Computed values

Ti4W3IrSi8 (Pm) by PET-MAD-S 1.6 (machine-learned potential) (remark: doubtful: it relaxed to a cell whose proportions differ from the given one's by over 8%) => lowest optical phonon frequency at Γ (imaginary shown as negative) 69.64 cm⁻¹
La2O2Se (P-3m1) by HSE06@PBE => computed band gap 3.65 eV
HfZr2NbO8 (I-4) by MACE-MPA-0 (machine-learned potential) => average volume per atom 11.5 Å3/atom
FeB-type TiSi (Pnma, no. 62), uniaxial [100] strain of +2% by DFT (PBE) => lattice parameter a 6.667 Å, cell parameter along the b axis 3.620 Å, c-axis length 4.990 Å, calculated density 4.189 g/cc, mean distance to the closest neighbouring atom 2.484 Å, shortest Si–neighbor distance in the first coordination shell 2.402 Å; vs experimental value: TiSi (Pnma): a = 6.55, b = 3.64, c = 4.99 Å (published cell of synthetic TiSi, on the paper's own axes); unstrained TiSi (FeB type, Pnma): density = 4.34 g/cm³
ErZr2V3Si6 (Immm, no. 71) by DFT (PBE) => lattice parameter a 5.266 Å, cell parameter along the b axis 8.141 Å, c-axis length 18.00 Å
Sc3Al2InN6 (C2/m, no. 12) by DFT (PBEsol) => bulk modulus K 212 GPa
In8P3As5 (Pm, no. 6), Pm ordered phase, 33% dissimilar pairs by DFT (PBEsol) => average volume per atom 27.0 Å3/atom
MoSiC2 (P-4m2, no. 115) by DFT (PBE) => average volume per atom 11.9 Å3/atom
CdZnS2 (P-4m2, no. 115), ε_biax = -1.5% in the (001) plane by DFT (PBE) => ε⊥ (normal to the (001) plane) 1.882 %
InGaAl2N4 (P-6m2, no. 187), at 8 GPa by DFT (PBEsol) => electron band mass 0.19 m_0
WS2, nanosheet by DFT-LDA => work function Φ 5.80 eV
Sn2ZrTiO6 (R3m, no. 160) by SevenNet-l3i5 (machine-learned potential) (remark: without LO-TO splitting) => ω_max(Γ) 745 cm⁻¹